PBEsol+DMFT gives Ti₂Co in I4/mmm (+2.4% uniaxial strain along [110], other dimensions held) a maximum dynamically screened moment of a d shell in the paramagnetic state of 0.313 μ_B, a largest instantaneous d-shell moment m_inst of 1.651 μ_B and a quasiparticle mass renormalisation of 1.406.
r²SCAN predicts that In4Al2P5As in P3m1 has an orientationally averaged effective hole mass (harmonic average) of 0.269 m_0.
SevenNet-l3i5 (machine-learned potential) predicts that TiZnGa₂ in P4/mmm has a heat of formation of -0.38 eV/atom.
WC predicts that Hg3RbNa2BiAs in P3m1 has a cell volume per atom of 28.3 A^3/atom.
rev-vdW-DF2 gives WTa3S8 in P-6m2 (on the lattice of WTa3Se8) a N(E) within ~0.4 eV of EF of 0.513 states/eV per atom.
MACE-MPA-0 (machine-learned potential) predicts that SrBi2TiO6 in R3 has a bulk modulus B of 73 GPa.
GGA-PBEsol predicts that Zr₂VN₃ in Immm (+0.5% uniaxial strain along [100]) has a net magnetization of 0.19 μ_B/atom.
Experiment gives Sb2S2Se (alloy, Pnma) a band gap of 1.42 eV (film, optical transmission). r2SCAN0 predicts that Sb₂S₂Se in Immm (remark: doubtful) has a calculated smallest direct gap of 0.920 eV.
rVV10 predicts that CCl₃F₃Pb in C2/m has a heat of formation of -1.11 eV/atom.
GGA-PBEsol gives Nb3SnC in Cmcm (+3% biaxial strain in the (100) plane, other dimensions held) a mean in-plane stress (negative in compression) of 9.999 GPa.
GGA-PBEsol predicts that K₂MgCoH₆ in P3̄m1 (remark: without LO-TO splitting) has a highest-frequency Γ mode without LO–TO splitting of 1524 cm-1.
HSE gives PtPdAgGa in P4mm a heat of formation of -0.56 eV/atom.